Task: estimate the PET-OMat-S+D3(BJ) (machine-learned potential) result for Hg1 Te2 Zn1 (space group R3m, no. 160).
Answer: G_Hill 16.05 GPa, E_VRH 42.77 GPa, C11 66.74 GPa, C12 30.91 GPa, C13 27.75 GPa and C33 77.12 GPa

Task: estimate the r2SCAN result for C2 Si1 Ti1 (space group P63mc, no. 186) (under biaxial strain of -2% in the (0001) plane).
Answer: electron effective mass 0.37 m_0

Q: What does PBE give for a freestanding sheet of Ga1 In1 Te3?
A: The average in-plane Young's modulus of the sheet is 47.47 N/m.

Task: estimate the PBE result for hexagonal tungsten carbide (at 8 GPa).
Answer: average DOS within approximately ±0.2 eV of the Fermi level 0.142 states/eV per atom, unscreened plasma energy averaged over polarisation directions 3.220 eV, intraband plasma energy for polarisation parallel to the basal plane 3.242 eV, ħω_p,c 3.175 eV, mean ρ_0 × λ over crystal directions 25.85 10⁻¹⁶ Ω m² and basal-plane ρλ 24.59 10⁻¹⁶ Ω m²

Task: estimate the r2SCAN result for In1 N2 Sc1 (space group R-3m, no. 166).
Answer: calculated E_g 2.26 eV

Task: estimate the PBEsol result for Mo1 N2 W1 (space group Pmm2, no. 25) ([001]–[100] shear strain: +1.5%).
Answer: average DOS within approximately ±0.2 eV of the Fermi level 0.513 states/eV per atom, strain energy 1.642 meV per atom and τ 3.498 GPa

Q: What does r2SCAN give for Br1 I1 K1 Rb1 (space group P4/mmm, no. 123)?
A: The directionally averaged hole effective mass (harmonic mean) is 1.381 m_0.

Q: What does MACE-MPA-0 (machine-learned potential) give for rubidium hexabromoantimonate(IV) (Rb2SbBr6) (space group Fm-3m, no. 225) (under biaxial strain of -1% in the (001) plane)?
A: The volume per atom is 37.3 Å3/atom.
When unstrained Rb2SbBr6 (I41/amd) is measured, the volume is 34.54 Å³/atom (diffraction).